Calculated properties

As measured, Ba2InSbSe5 (Cmc21) has a band gap of 1.92 eV (powder). HSE predicts that orthorhombic Ba2InSbSe5 in Cmc21 has a computed electronic band gap of 1.48 eV. DD-r2SCANH with spin-orbit coupling gives triclinic InAsO4·H2O in P-1 a computed electronic band gap of 6.18 eV. r²SCAN predicts that Au2Re3Se6 in C2/c has a computed electronic band gap of 0.72 eV. HSE predicts that K8(O2)(PO4)2 in C2/m has a computed electronic band gap of 4.01 eV. HSE gives monoclinic SnNOF5 in Cc a computed electronic band gap of 5.08 eV. HSE predicts that tetragonal LiZnAlF6 in P-421m has a computed electronic band gap of 7.53 eV. Experimentally, LiInO2 (I41/amd) has an optical gap of 4.0 eV (from a Tauc plot, at an unstated temperature, by diffuse reflectance, on a powder). DD-r2SCANH with spin-orbit coupling gives alpha-LiFeO2-type LiInO2 a computed electronic band gap of 4.53 eV. r²SCAN gives cubic IrZn in Pm-3m a computed electronic band gap of 0.00 eV. HSE gives CsRu4As3 in P4/mmm a computed electronic band gap of 0.00 eV. r²SCAN predicts that trigonal Pt3Ga2Al4 in P-3m1 has a computed electronic band gap of 0.00 eV. r²SCAN predicts that tetragonal ZrGa2 in I41/amd has a computed electronic band gap of 0.00 eV. HSE gives rhombohedral Ba2PbB6O12 in R-3 a computed electronic band gap of 5.35 eV. r²SCAN gives hexagonal Nb10Ni2Sn6O in P-62m (treated as non-magnetic) a computed electronic band gap of 0.00 eV. As measured, K2SrTa2O7 (I4/mmm) has an optical gap of 3.8 eV (roughly, at an unstated temperature, by diffuse reflectance, on a powder). r²SCAN gives Ruddlesden–Popper K2SrTa2O7 a computed electronic band gap of 2.60 eV. HSE gives trigonal KLaBe3O5 in P321 a computed electronic band gap of 1.61 eV. HSE predicts that SnCO3 in R-3c has a computed electronic band gap of 3.93 eV. r2SCAN+rVV10 gives trigonal CsIrPtGe3 in P3m1 (treated as non-magnetic) a computed electronic band gap of 0.00 eV. HSE gives orthorhombic La2C2Te in Cmcm a computed electronic band gap of 0.00 eV. In the lab, WO2Cl2 (Cc) shows a band gap of 2.8 eV (UV-vis diffuse reflectance). HSE gives orthorhombic WO2Cl2 in Pmc21 a computed electronic band gap of 3.26 eV. Experimentally, ThOTe (P4/nmm) has an optical gap of 1.45 eV (at an unstated temperature, by optical absorption, on a single crystal). r2SCAN+rVV10 predicts that ThOTe in P4/nmm has a computed electronic band gap of 0.59 eV. HSE gives orthorhombic PbAl2O4 in Ama2 a computed electronic band gap of 4.93 eV. HSE gives tetragonal Sr2InO3Cl in P4/nmm a computed electronic band gap of 3.72 eV. r2SCAN+rVV10 gives rhombohedral Tl2AgI3 in R-3 a computed electronic band gap of 2.61 eV. HSE predicts that orthorhombic BiMg2VO6 in Cmcm has a computed electronic band gap of 4.69 eV.